Calculated properties

dicobalt silicide in P-62m, hexagonal
functional: HISS
calculated E_gap: 0.0 eV
experiment: Co2Si (Pnma): band gap = 0 eV (metallic, no gap)

Heusler TiPd2Sn in Fm-3m
functional: WC
DOS within ~0.2 eV of EF: 0.610 states/eV per atom
Fermi-surface average of vF: 3.435 10⁵ m/s

ZnHf2Mg in P4mm, tetragonal
functional: GGA-PBEsol
elastic stiffness constant C13: 70.40 GPa
elastic stiffness constant C33: 118.6 GPa
elastic stiffness constant C44: 73.24 GPa
direction-averaged Drude plasma frequency: 4.011 eV
in-plane Drude plasma frequency: 4.395 eV
bare c-axis plasma frequency ωp,c: 3.106 eV

In3Co2Ni in P4/mmm, tetragonal
functional: r2SCAN meta-GGA
remark: doubtful
E_form: 0.1 eV per atom

nickel disulfide in P-3m1, trigonal, on the lattice of NiSe2
functional: DFT-LDA
remark: without LO-TO splitting
ω_max(Γ): 311 cm-1
experiment: unstrained NiS2 (Pa-3): highest zone-centre phonon = 490 cm⁻¹ (Raman)

HgMgSi2P4 in I-4, tetragonal
functional: GGA-PBEsol
remark: without LO-TO splitting
ω_max(Γ): 477 cm-1

Nb3MoRu2 in Cmmm
functional: GGA-PBEsol
intrinsic resistivity at 300 K: 32 uOhm cm

CdMgCa2Sr2As2Sb2 in Cm, monoclinic
functional: GGA-PBEsol
remark: doubtful
average high-frequency dielectric constant: 10.79
static refractive index n(0) averaged over directions: 3.284

Al2Co2Ge in P-3m1, trigonal
functional: GGA-PBEsol
DOS within ~0.2 eV of EF: 0.626 states/eV per atom
GH: 94.59 GPa
E_Hill: 237.8 GPa
elastic stiffness constant C11: 287.2 GPa
elastic stiffness constant C12: 123.8 GPa
elastic stiffness constant C13: 85.98 GPa

Ni3Co in R-3m, rhombohedral, +1.6% biaxial strain in the (0001) plane
functional: DFT-LDA
DOS within ~0.2 eV of EF: 1.361 states/eV per atom
Fermi-surface average of vF: 2.672 10⁵ m/s
degree of spin polarisation around EF: -74.15 %
largest on-site spin moment: 1.634 μB
experiment: unstrained Ni3Co (alloy, Fm-3m): ordered moment = 1.9 μB (for Co, neutron diffuse scattering)

Sc6Se5S in P-62m, hexagonal
functional: GGA-PBEsol
DOS within ~0.4 eV of EF: 0.670 states/eV per atom
GH: 53.71 GPa
E_Hill: 135.1 GPa
highest zone-center phonon frequency of the computed cell: 281.9 cm-1
excess enthalpy over a mechanical mixture of P63/mmc ScS and P63/mmc ScSe: 5.342 meV per atom
Poisson's ratio from the Hill-averaged bulk and shear moduli: 0.258

Ga3Al2BAs6 in P3m1, -0.8% biaxial strain in the (0001) plane
functional: CAM-B3LYP
cell volume per atom: 21 A^3/atom